Task: estimate the GGA-PBEsol result for Ba2Nb5O9 (space group P4/mmm).
Answer: bulk modulus B 197 GPa

Task: estimate the r²SCAN result for Mn9Ga7 (space group P4mm).
Answer: bulk modulus B 94 GPa

Task: estimate the r2SCAN+rVV10 result for SrNiIn4 (space group Cmcm).
Answer: bulk modulus B 60 GPa

Q: What does r²SCAN give for TiGaAl2 (space group P4/mmm)?
A: The bulk modulus B is 115 GPa.

Task: estimate the r2SCAN+rVV10 result for ScGeTe3 (space group R-3).
Answer: bulk modulus B 26 GPa

Task: estimate the r²SCAN result for HfZr2N (space group C222_1).
Answer: bulk modulus B 149 GPa

Task: estimate the r²SCAN result for B2 ZrCo (space group Pm-3m).
Answer: bulk modulus B 133 GPa
As measured, it has a bulk modulus of 140 GPa (polycrystal, 296 K, ultrasonic).

Task: estimate the r²SCAN result for MgNiO2 (space group P4/mmm).
Answer: bulk modulus B 192 GPa

Task: estimate the r²SCAN result for NdNiIn4 (space group Cmcm).
Answer: bulk modulus B 75 GPa

Task: estimate the GGA-PBEsol result for Ti2Cr2C3 (space group R-3m).
Answer: bulk modulus B 220 GPa

Q: What does r²SCAN give for Pd4AlSb (space group Pnma)?
A: The bulk modulus B is 147 GPa.

Task: estimate the r2SCAN+rVV10 result for CuGaTeS (space group Cc).
Answer: bulk modulus B 71 GPa

Q: What does r2SCAN+rVV10 give for CdIn4Sb4Se (space group R3m)?
A: The bulk modulus B is 46 GPa.

Q: What does r²SCAN give for CaPtGe (space group Pnma)?
A: The bulk modulus B is 100 GPa.

Q: What does r²SCAN give for Zr2Co17 (space group P6_3/mmc)?
A: The bulk modulus B is 190 GPa.

Q: What does r2SCAN+rVV10 give for CuCd2GaTe4 (space group I-4)?
A: The bulk modulus B is 49 GPa.